Crystal  Space group  System  Functional  Remark  Result  lab value
(101̄0) Ga₃AlIn₂N₆ surface  P31m, trigonal  slab thickness = 14.8 Å  DFT-PBEsol  -  electron affinity 4.25 eV  -
ZrGe (zirconium monogermanide)  -  film, in (101̄0) orientation,, ~10 Å thick, outermost Ge replaced by Al  rev-vdW-DF2  doubtful  density of states within about 0.2 eV of the Fermi level 0.767 states/eV per atom  -
RbYOS  Pmm2, orthorhombic  S-site Se, substitution level 1/8  DFT-PBE  -  computed widest gap near the Fermi level 1.332 eV; computed gap between filled and empty levels 1.332 eV  -
zinc-blende gallium(III) nitride  -  -  DFT (LDA)  -  volume 11.2 Å³/atom  GaN (P63mc): volume 11.52 Å³/atom (diffraction)
SnGeSb₂Te₅  Cm, monoclinic  Te-site Cl (site 2 of 5), substitution level 1/20  DFT (r2SCAN)  -  computed gap between filled and empty levels 0.000 eV  -
Sc₄O₃S₃  R32, rhombohedral  -  DFT (r2SCAN)  -  hole mass (harmonic mean over directions) 0.673 m_e  -
CuSnO₂  P4mm, tetragonal  -  DFT (LDA)  -  volume 14.3 Å³/atom  -
Ga₅AlN₆  P31m, trigonal  neutral Al self-interstitial, 36 atoms per supercell  DFT-PBE  -  net spin moment of the cell 0.926 μB; largest spin moment on one atom 0.184 μB  -
(010) ordered Al₀.₅Ga₀.₅P₀.₅As₀.₅ surface  Pmc2₁, orthorhombic  slab thickness = 20.4 Å  PBEsol+D3  -  computed smallest direct gap 1.182 eV  -
Al2O3  R-3  (11-20) surface, 9.6 Å film  DFT-PBE  -  electron affinity 3.56 eV  Al2O3 (phase not stated): electron affinity 1.92 eV
B2 TiZn  Pm-3m  neutral Ti vacancy, 32-atom cell, Ti-rich  DFT-PBEsol  -  defect formation energy 2.01 eV  -
(0001) β-trisilicon tetranitride surface  P6₃/m, hexagonal  slab thickness = 7.3 Å  DFT (r2SCAN)  -  surface energy 3.05 J/m2  Si3N4 (phase not stated): mean surface energy 1.8 J/m² (clean powder surface)